r2SCAN meta-GGA run on CuAl₄MnSe₈ (space group No. 160) finished: ΔH_f = -0.9 eV atom⁻¹
PBEsol+DMFT run on Mg2Fe2Ge2N (space group C2/m) finished: largest local d moment surviving at long times in the paramagnet = 0.294 μB, max. d-shell μ_inst = 1.788 μB, effective mass enhancement = 1.368
DFT-LDA run on YCuSe₂ (space group No. 12) (remark: doubtful) finished: electron effective mass = 0.94 m0
r2SCAN meta-GGA run on MnC₁₈N₅H₁₆O₄ (space group No. 2), uniaxial strain ∥ [001]: +1.5% (remark: doubtful) finished: orientationally averaged effective hole mass (harmonic average) = 1.446 m0
HSE06 hybrid DFT run on PtAsS (space group No. 198) finished: ΔH_f = -0.5 eV atom⁻¹
r2SCAN meta-GGA run on HgIrLi₂ (space group No. 139) finished: mean atomic volume = 15 Å³ per atom
WC run on Fe₃PO₇ (space group No. 160), lattice parameters set to Ni₃PO₇ values finished: magnetic moment per atom = 1.3 μB/atom
DFT-LDA run on C5H3Br2N (space group Fmm2) finished: ΔH_f = 0.0 eV atom⁻¹
PBEsol+DMFT run on Tl₂NbBr₆ (space group No. 12) finished: largest local d moment surviving at long times in the paramagnet = 0.928 μB, max. d-shell μ_inst = 1.681 μB
DFT (PBEsol) run on lanthanum lutetium oxide (space group No. 74) finished: calculated bandgap = 3.6 eV; vs experimental value: LaLuO3 (Pnma): optical gap 5.6 eV (at an unstated temperature, on a single crystal)
r2SCAN meta-GGA run on URuGa (space group No. 189), uniaxial strain ∥ [0001]: +1.5% finished: magnetic moment per atom = 0.7 μB/atom
DFT (PBEsol) run on LaZr₂Ge (space group No. 63) finished: mean atomic volume = 24 Å³ per atom
r2SCAN meta-GGA run on Pd₃NiAu₂ (space group No. 123), antiferromagnetic order between adjacent (110) planes finished: N(E) within ~0.4 eV of E_F = 0.764 states/eV per atom, largest local spin magnetic moment μ_spin = 1.010 μB
PBEsol+DMFT run on VReFe₄ (space group No. 216), under biaxial strain of -2% in the (001) plane finished: largest local d moment surviving at long times in the paramagnet = 0.596 μB, max. d-shell μ_inst = 1.886 μB, effective mass enhancement = 1.690
vdW-DF2 run on Mg₂AgF₅ (space group No. 63) finished: electron effective mass = 0.57 m0
r2SCAN meta-GGA run on TiNbN (space group P4/nmm) finished: K_0 = 229 GPa